formula; symmetry; system; theory; result; observed
TaMoCo3Al3; Pmm2; -; r2SCAN; magnetic moment 0.56 μ_B/atom; -
AgCo4Ni3; P3m1; -; PBEsol+DMFT; "largest long-lived d-shell local moment in the paramagnetic state 0.950 μB; largest instantaneous d-shell moment m_inst 1.676 μB; mass enhancement m*/m 2.352"; -
Sc2TaMn2; Cmmm; -; r2SCAN+rVV10; "electronic density of states near the Fermi level (within about 0.2 eV) 0.849 states/eV per atom; spin polarization P close to the Fermi level -50.05 %; max. atomic spin moment ms 1.853 μB"; -
WPd2Pt; I4/mmm; -; r2SCAN; E_form -0.11 eV atom⁻¹; -
Pd6PtGe4; P3m1; in the unit cell of Ni6PtGe4; PBEsol; calculated band-gap energy 0.00 eV; -
CoPdHf3Si4; Cm; -; r2SCAN; electronic density of states near the Fermi level (within about 0.2 eV) 0.458 states/eV per atom; -
cubic BaMoO3; -; -; PBEsol; "Poisson's ratio from the Hill-averaged bulk and shear moduli 0.291; speed of sound (longitudinal, polycrystalline) 6.711 km/s; transverse acoustic velocity vT in polycrystalline form 3.642 km/s; elastic-constant Debye temperature TD 516.0 K"; -
VCo2Ga; Fm-3m; -; LDA; average volume per atom 11.2 Å^3/atom; volume 12.08 Å³/atom (diffraction)